Calculations on tetragonal Co<sub>3</sub>Ni<sub>3</sub>PdZn (P4mm) with CHGNet 0.3.0 (machine-learned potential) yield a volume of 11.9 Å³ per atom.
With Stillinger-Weber (force field), we obtain for CdHg2Te3 (Imm2) (+1.2% biaxial strain in the (001) plane) a volume of 34.1 Å³ per atom.
Calculations on tetragonal Cu<sub>2</sub>NiPbS<sub>4</sub> (I-4) with GGA-PBEsol yield a volume of 19.1 Å³ per atom.
With r²SCAN, we obtain for orthorhombic ordered Hf<sub>0.25</sub>Ti<sub>0.75</sub>Si (Pmn2<sub>1</sub>) (Pmn21 order with 20% unlike pairs) a volume of 15.3 Å³ per atom.
Calculations on orthorhombic KScHf<sub>2</sub>O<sub>6</sub> (Amm2) with r²SCAN yield a volume of 13.8 Å³ per atom.
Calculations on trigonal ordered Mg<sub>0.2</sub>Zn<sub>0.8</sub>O (P3m1) with MACE-MPA-0 (machine-learned potential) yield a volume of 12.4 Å³ per atom.
Calculations on orthorhombic BaY<sub>2</sub>MnO<sub>5</sub> (Immm) with GGA-PBEsol yield a volume of 13.7 Å³ per atom.
Calculations on rhombohedral Bi<sub>2</sub>CoAlO<sub>6</sub> (R3) with MACE-MPA-0 (machine-learned potential) yield a volume of 12.2 Å³ per atom.
With GFN1-xTB (tight binding), we obtain for trigonal ordered WS<sub>1.25</sub>Se<sub>0.75</sub> (P3m1) (-1% biaxial strain in the (0001) plane) a volume of 17.4 Å³ per atom.
With GGA-PBEsol, we obtain for beta-MoNi<sub>4</sub> a volume of 11.2 Å³ per atom. When it is measured, the volume is 11.66 Å³/atom (diffraction).
With SevenNet-l3i5 (machine-learned potential), we obtain for cubic perovskite GeTiO<sub>3</sub> a volume of 11.7 Å³ per atom.
Calculations on SiO2 (Ima2) with PET-MAD-S 1.6+D3(BJ) (machine-learned potential) yield a volume of 17.5 Å³ per atom. In the lab, SiO2 (P3221) shows a volume of 13.03 Å³/atom (diffraction).